Within PBEsol, Cd2STe (space group P-4m2) (+3.6% [100] uniaxial strain) is found to have an atomic volume of 29.4 Å³/atom.
PtRbO6I (space group P312) was studied in PBEsol, where its atomic volume equals 16.5 Å³/atom.
Measurements on unstrained Al2ZnO4 (Fd-3m) find a volume of 9.46 Å³/atom (diffraction). Within r²SCAN, Al2ZnO4 spinel (-2.25% [111] uniaxial strain) is found to have an atomic volume of 9.3 Å³/atom.
Within r²SCAN, Ge2SnS2Se (space group P3m1) (remark: doubtful: it relaxed to a cell whose proportions differ from the given one's by over 8%) is found to have an atomic volume of 23.8 Å³/atom.
Within PBEsol, BiZnK2Cs2P (space group R3m) is found to have an atomic volume of 42.4 Å³/atom.
Within LDA, ZnMg3O4 (space group Cmmm) ((001) biaxial strain, ε = -2%) is found to have an atomic volume of 8.9 Å³/atom.
Mo4Nb3Ta (space group Pmmm) (+1.6% [010] uniaxial strain) was studied in PET-OMat-S (machine-learned potential), where its atomic volume equals 17.0 Å³/atom.
TiSe3 (space group P21/m) was studied in rVV10, where its atomic volume equals 22.5 Å³/atom.